Rb2SiH5F (I4mm); DFT-LDA; orientationally averaged effective hole mass (harmonic average) 1.175 m0
SrPbMo2O8 (I-4), +1.6% uniaxial strain along [001], other dimensions held; RS-DDH; computed band gap 5.10 eV
Ba4SSe3 (R-3m); PET-MAD-S 1.6 (machine-learned potential); elastic stiffness c44 30.85 GPa; Poisson's ratio ν_H in the Hill approximation 0.247; longitudinal sound velocity v_l (polycrystalline) 3.938 km s⁻¹; polycrystalline transverse sound velocity 2.283 km s⁻¹; θ_D^el 229.2 K
zirconium silicon sulfide (P4/nmm), -1% biaxial strain in the (110) plane; PET-OMat-S+D3(BJ) (machine-learned potential) (remark: without LO-TO splitting); top zone-centre optical mode 373 cm⁻¹; vs measured: unstrained ZrSiS (tetragonal PbFCl-type, P4/nmm): highest zone-centre phonon = 347 cm⁻¹ (single crystal, 300 K, Raman spectroscopy)
BaBiCuS2Se (Cmcm); vdW-DF2 (remark: doubtful: it includes the strain energy of another functional's geometry); ΔE_f -0.97 eV/atom
Y4SnAsS2 (P2/m), on the lattice of Y4SnSbS2; hybrid DFT (HSE06); density of electronic states g(E) within roughly 0.2 eV on either side of the Fermi level 0.253 states/eV per atom; shear modulus (VRH average) 43.43 GPa; VRH-averaged elastic modulus E 105.5 GPa; Poisson's ratio ν_H in the Hill approximation 0.214; longitudinal sound velocity v_l (polycrystalline) 4.880 km s⁻¹; polycrystalline transverse sound velocity 2.942 km s⁻¹
MoMn2AlB4 (Pmmm); DFT (PBEsol); density of electronic states g(E) within roughly 0.2 eV on either side of the Fermi level 0.485 states/eV per atom; near-E_F spin polarization 22.04 %; shear modulus (VRH average) 158.6 GPa; VRH-averaged elastic modulus E 387.9 GPa; largest local magnetic moment (spin contribution) 1.099 μ_B; Poisson's ratio ν_H in the Hill approximation 0.223
Sr2Ga2O5 (Immm); MACE-MPA-0 (machine-learned potential); ΔE_f -2.29 eV/atom
Cu2NiSn (P4/mmm), -4.5% uniaxial strain along [110]; CHGNet 0.3.0 (machine-learned potential); lowest optical phonon frequency at Γ (imaginary shown as negative) 50.98 cm⁻¹
Th2NAsO (Cm); r2SCAN+rVV10; ΔE_f -2.58 eV/atom
B1 yttrium monoselenide; SOGGA11; volume 23.8 Å³/atom; vs measured: volume = 23.19 Å³/atom (diffraction)
La3YLu2O9 (P3m1), +1.5% uniaxial strain along [0001], other dimensions held; hybrid DFT (HSE06); mean nearest-neighbour distance 2.329 angstrom; distance from lutetium to the closest atom in its first coordination shell 2.191 angstrom; longest Lu bond length in the first coordination shell 2.232 angstrom
FeCo2Al4 (I4/mmm); r2SCAN-L; volume 12.9 Å³/atom
vanadium metal (Im-3m), -1% biaxial strain in the (111) plane; DFT (r2SCAN); density of electronic states g(E) within roughly 0.2 eV on either side of the Fermi level 1.693 states/eV per atom; average electron speed at the Fermi level 4.089 10⁵ m/s; energy relative to the unstrained structure 0.785 meV/atom; average in-plane stress (tensile positive) -1.069 GPa
NiPd7B4 (Cm); DFT (PBEsol); density of electronic states g(E) within roughly 0.4 eV on either side of the Fermi level 0.284 states/eV per atom
Co5Cu (P2/m); PET-OMat-S (machine-learned potential); bulk elastic modulus 180 GPa